{"compound": "VW₂", "space_group": "I4/mmm", "method": "PBEsol", "bulk resistivity at room temperature [μΩ·cm]": 3.9}
{"compound": "LaNi₄Ag", "space_group": "F4̄3m", "method": "PET-OMat-S (machine-learned potential)", "remark": "without LO-TO splitting", "maximum zone-center phonon frequency (no LO-TO splitting) [cm⁻¹]": 259}
{"compound": "TaRu", "space_group": "Cmmm", "method": "r2SCAN", "lattice parameter along the a axis [angstrom]": 6.123, "b lattice parameter [angstrom]": 6.787, "cell parameter along the c axis [angstrom]": 3.029, "density [g/cm^3]": 14.88, "average nearest-neighbor distance [angstrom]": 2.703, "average distance d_avg from Ta to the 14 nearest atoms [angstrom]": 2.925, "experiment": "TaRu (L1_0, P4/mmm): density = 14.83 g/cm³"}
{"compound": "Ca₆HfSe₂S₆", "space_group": "Fm3̄m", "method": "rev-vdW-DF2", "lowest zone-center optical phonon frequency (negative if imaginary) [cm⁻¹]": 83.40}
{"compound": "Rb₂SeBr₄", "space_group": "I4/mmm", "method": "PBEsol", "shear modulus (VRH average) [GPa]": 6.00, "Young's modulus (Voigt–Reuss–Hill average) [GPa]": 15.02, "single-crystal elastic constant C11 [GPa]": 19.44, "single-crystal elastic constant C12 [GPa]": 5.30, "single-crystal elastic constant C13 [GPa]": 6.06}
{"compound": "MgSc₂O₄", "space_group": "Imma", "method": "r2SCAN", "remark": "doubtful", "harmonic mean of the directional hole effective masses [m_0]": 2.813}
{"compound": "TaSc₂Ru₃", "space_group": "P4/mmm", "method": "PBEsol", "bulk modulus [GPa]": 189}
{"compound": "ordered Cs₀.₂₅Rb₀.₇₅Te", "space_group": "Pm", "method": "r2SCAN", "E_f [eV atom⁻¹]": -1.04}
{"compound": "HfNi2Si2", "space_group": "I4/mmm", "system": "at 20 GPa", "method": "LDA", "theoretical E_gap [eV]": 0.00}
{"compound": "Hf2RuRh", "space_group": "Fm-3m", "method": "LDA (VWN)", "DOS near EF (about ±0.2 eV) [states/eV per atom]": 0.757}
{"compound": "CrNi2", "space_group": "Immm", "system": "on the lattice of MoNi2", "method": "SevenNet-l3i5 (machine-learned potential)", "remark": "without LO-TO splitting", "maximum zone-center phonon frequency (no LO-TO splitting) [cm⁻¹]": 226}
{"compound": "BiBr₃", "space_group": "C2/m", "method": "LDA", "remark": "without LO-TO splitting", "maximum zone-center phonon frequency (no LO-TO splitting) [cm⁻¹]": 182}
{"compound": "ZrTaC", "space_group": "R3m", "method": "SCAN", "DOS near EF (about ±0.2 eV) [states/eV per atom]": 0.602, "mean Fermi velocity ⟨vF⟩ [10⁵ m/s]": 4.277}
{"compound": "K₂NaInI₄", "space_group": "P2/m", "system": "+1.5% uniaxial deformation along [010], cell otherwise fixed", "method": "r²SCAN+rVV10", "total energy per atom referenced to zero strain [meV/atom]": 0.675, "uniaxial stress (+ tensile, − compressive) [GPa]": 0.352}
{"compound": "Cd₂InN", "space_group": "R3̄m", "system": "fixed Mg₂InN cell", "method": "r²SCAN+SOC", "DOS near EF (about ±0.2 eV) [states/eV per atom]": 0.380, "mean Fermi velocity ⟨vF⟩ [10⁵ m/s]": 4.692}
{"compound": "BaAl₂Se₄", "space_group": "I422", "method": "r2SCAN", "lowest zone-center optical phonon frequency (negative if imaginary) [cm⁻¹]": 35.08, "κl,avg (300 K) [W/(m K)]": 2.477, "in-plane (⊥ c) lattice thermal conductivity at 300 K [W/(m K)]": 1.293, "κL along the c axis at 300 K [W/(m K)]": 4.847, "κl,avg (300 K, no isotope scattering) [W/(m K)]": 2.518}
{"compound": "WTiSi₃C₅", "space_group": "P3m1", "system": "-2.4% uniaxial deformation along [112̄0], cell otherwise fixed", "method": "r2SCAN", "remark": "without LO-TO splitting", "maximum zone-center phonon frequency (no LO-TO splitting) [cm⁻¹]": 852}
{"compound": "ordered Sn₀.₅Si₀.₅O₂", "space_group": "I4̄", "system": "biaxially strained by +1.5% in the (001) plane", "method": "GLLB-SC", "theoretical E_gap [eV]": 6.69}
{"compound": "ZnYSn₂", "space_group": "I4/mmm", "method": "HSE06", "E_f [eV atom⁻¹]": -0.45}
{"compound": "In₂SbBi", "space_group": "I4̄2d", "method": "PBEsol", "lowest zone-center optical phonon frequency (negative if imaginary) [cm⁻¹]": 25.86}
{"compound": "InGaZnO4", "space_group": "R3m", "system": "+1.5% uniaxial strain along [1-100]", "method": "DD-r²SCANH+SOC", "theoretical minimum direct band gap [eV]": 3.970, "experiment": "unstrained InGaZnO4 (R-3m): band gap = 3.27 eV (powder, optical gap)"}
{"compound": "ordered Cd₀.₂Zn₀.₈S", "space_group": "R3m", "method": "Stillinger-Weber (force field)", "remark": "without LO-TO splitting", "maximum zone-center phonon frequency (no LO-TO splitting) [cm⁻¹]": 463}
{"compound": "Y₃CuSnS₇", "space_group": "P6₃", "method": "PBEsol", "lowest zone-center optical phonon frequency (negative if imaginary) [cm⁻¹]": 54.14}
{"compound": "ordered CoSn₀.₂₅Si₁.₇₅", "space_group": "P4̄3m", "method": "GFN1-xTB (tight binding)", "bulk modulus [GPa]": 178}